Simulation summary

We ran LDA on Ba6KRb (P-6m2) and found that its enthalpy of formation is 0.12 eV per atom.
When Cu$_2$AuAsS$_4$ (P-42m) is calculated with PBE+D4, the enthalpy of formation is -0.15 eV per atom.
When Hg2SeTe (R3m) is calculated with GGA-PBEsol, the enthalpy of formation is -0.16 eV per atom.
When GaAlInScO$_6$ (Cm) is calculated with GGA-PBEsol, the enthalpy of formation is -2.57 eV per atom.
When EuGe2-type CaSi$_2$ (P-3m1) is calculated with GGA-PBE, the enthalpy of formation is -0.37 eV per atom. In experiments on CaSi2 (R-3m), the formation enthalpy is -113 kJ/mol, or -0.392 eV per atom (give or take 0.017, at 298 K, from vapour pressures by Knudsen effusion).
We ran MS2 on Hg$_2$Y$_2$Cs$_2$Se$_3$S$_3$ (Cm) (remark: doubtful: it includes the strain energy of another functional's geometry) and found that its enthalpy of formation is -1.41 eV per atom.
When W2Mo5 (C2/m) is calculated with MACE-MPA-0 (machine-learned potential), the enthalpy of formation is 0.00 eV per atom.
When WTaS$_4$ (Pmma) is calculated with PBE+rVV10L (remark: doubtful: it includes the strain energy of another functional's geometry), the enthalpy of formation is -0.99 eV per atom.
We ran PBE+D3(BJ) on Mo$_2$ZrS$_6$ (Cm) and found that its enthalpy of formation is -1.08 eV per atom.
We ran MACE-MPA-0 (machine-learned potential) on InScO$_3$ (R-3) and found that its enthalpy of formation is -2.69 eV per atom.
When 3R-TaS$_2$ (R3m) is calculated with LDA, the enthalpy of formation is -1.24 eV per atom. Experiment gives TaS2 (phase not stated) a formation enthalpy of -354 kJ/mol (298.15 K).
We ran r²SCAN+rVV10 on Pb$_3$SnO$_4$ (I4mm) and found that its enthalpy of formation is -1.33 eV per atom.
We ran SevenNet-0+D3(BJ) (machine-learned potential) on tolbachite (CuCl$_2$) and found that its enthalpy of formation is -0.59 eV per atom. Measurements on it find a formation enthalpy of -220.1 kJ/mol (298 K).
When Pt3Pd2Ni3Si4 (Pm) is calculated with SevenNet-0 (machine-learned potential) (remark: doubtful: it relaxed to a cell whose proportions differ from the given one's by over 8%), the enthalpy of formation is -0.63 eV per atom.
We ran r²SCAN on BiCu$_2$SbS$_4$ (Pmn2$_1$) and found that its enthalpy of formation is -0.36 eV per atom.
We ran r²SCAN on Zn$_5$S$_4$Se (Imm2) and found that its enthalpy of formation is -0.95 eV per atom.
When Mg2Zn (C2/m) is calculated with LDA (remark: doubtful: it includes the strain energy of another functional's geometry), the enthalpy of formation is 0.02 eV per atom.
When ZrHfPb$_2$S$_6$ (Pmc2$_1$) is calculated with GGA-PBE (remark: doubtful: it includes the strain energy of another functional's geometry), the enthalpy of formation is -1.13 eV per atom.
When Zn$_2$Cd$_2$MgTe$_5$ (R3m) is calculated with LDA (remark: doubtful: it includes the strain energy of another functional's geometry), the enthalpy of formation is -0.35 eV per atom.
We ran r²SCAN+rVV10 on InBP$_2$ (R3m) (remark: doubtful: it includes the strain energy of another functional's geometry) and found that its enthalpy of formation is 0.07 eV per atom.
We ran r²SCAN on Nb$_2$LiKO$_6$ (R3) and found that its enthalpy of formation is -2.73 eV per atom.
When BaSrSnTiO6 (Pmmm) is calculated with GGA-PBE (remark: doubtful: it includes the strain energy of another functional's geometry), the enthalpy of formation is -2.62 eV per atom.
We ran PBE+D3(BJ) on Ga$_2$TeSe (Cm) and found that its enthalpy of formation is -0.43 eV per atom.
When Sn$_6$Ge$_8$Si$_3$C$_3$ (Pm) is calculated with GGA-PBEsol, the enthalpy of formation is 0.43 eV per atom.